compound; symmetry; case; theory; remark; mean atomic volume [A^3/atom]; experimental value
Ba2SrIn3Si3H3; #146; -; DFT-HSE06; -; 22.7; -
Rb2LiI3Br6; #12; -; PBEsol+D3(BJ); doubtful: it relaxed to a cell whose proportions differ from the given one's by over 8%; 32.7; -
C3Si7; #8; -; DFT-PBEsol; -; 13.4; -
C4H7N3S2; #14; -; r²SCAN+D3(BJ); doubtful: the cells may differ in a second way, such as a distortion that only some of them made, so their differences needn't come from the stated change; 10.7; -
SrMnIrAs2; #22; -1.6% strain applied along the [001] axis; optPBE-vdW; -; 20.3; -
NbIr; #123; -1% strain applied along the [001] axis; DFT-r2SCAN; -; 15.8; unstrained NbIr (P4/mmm): volume = 15.65 Å³/atom (diffraction)
TaCo2B; P21/c; -; DFT-r2SCAN; -; 10.5; -
Sn3Zn3Se4Te2; #156; -; DFT-r2SCAN; -; 32.0; -
Ni5Cu4Ge2Sb; #156; -; DFT-PBEsol; doubtful: the cells may differ in a second way, such as a distortion that only some of them made, so their differences needn't come from the stated change; 12.2; -
NbMo3Se6Te2; #156; -; rev-vdW-DF2; -; 21.9; -
europium disilicide; #141; -; DFT-HSE06; -; 21.1; EuSi2 (P6/mmm): volume = 21.24 Å³/atom (diffraction)
ordered GaP0.25As0.75; #38; -; GFN1-xTB (tight binding); -; 23.6; -